Simulation summary

With r2SCAN meta-GGA, we obtain for Ge₂Te₃ (space group P3̄1m) an average volume per atom of 36.6 Å^3/atom.
With r2SCAN+rVV10, we obtain for magnesium thioaluminate (space group R3̄m) an average volume per atom of 20.5 Å^3/atom. In the lab, MgAl2S4 (Pnma) shows a volume of 19.10 Å³/atom (diffraction).
Calculations on cobalt bloom (Co₃(AsO₄)₂·8H₂O) with r2SCAN+U+rVV10 yield an average volume per atom of 8.2 Å^3/atom.
Calculations on PbHfS₃ (lead hafnium sulfide) (space group Pnma) with r2SCAN meta-GGA yield an average volume per atom of 24.3 Å^3/atom. As measured, it has a volume of 23.40 Å³/atom (diffraction).
Calculations on alpha-copper(II) pyrovanadate with HSE06 hybrid DFT yield an average volume per atom of 13.0 Å^3/atom. Experimentally, it has a volume of 12.67 Å³/atom (diffraction).
Calculations on CeCrN2 (space group Pnma) with GGA-PBEsol yield an average volume per atom of 11.5 Å^3/atom.
Calculations on Ho5Ir2O12 (space group C2/m) (no spin) with r2SCAN meta-GGA yield an average volume per atom of 13.0 Å^3/atom.
With r2SCAN meta-GGA, we obtain for ZrIrSi (zirconium iridium silicide) (space group Pnma) an average volume per atom of 16.0 Å^3/atom.
With r2SCAN meta-GGA, we obtain for CsCl-type ScIr an average volume per atom of 16.6 Å^3/atom. In experiments on it, the volume is 16.48 Å³/atom (diffraction).
Calculations on SrY2F8 (space group C2/m) with r2SCAN meta-GGA yield an average volume per atom of 13.2 Å^3/atom.
With r2SCAN+rVV10, we obtain for CaAgBi intermetallic (space group P6₃mc) an average volume per atom of 26.1 Å^3/atom.
Calculations on Mn₃CoP₄ (manganese cobalt phosphide) (space group Pm) with r2SCAN meta-GGA yield an average volume per atom of 12.1 Å^3/atom.
Calculations on Ca₃V₁₀O₂₅ (calcium vanadium oxide) (space group P1) with r2SCAN+U yield an average volume per atom of 12.6 Å^3/atom.
With r2SCAN+U, we obtain for Ce₈Gd₂O₁₉ (cerium gadolinium oxide) (space group P4̄m2) an average volume per atom of 13.9 Å^3/atom.
Calculations on SnSiTe₃ (space group P3̄1m) with r2SCAN meta-GGA yield an average volume per atom of 33.0 Å^3/atom.
Calculations on CaSc₂H₇ (calcium scandium hydride) (space group I4/mmm) with r2SCAN meta-GGA yield an average volume per atom of 9.1 Å^3/atom.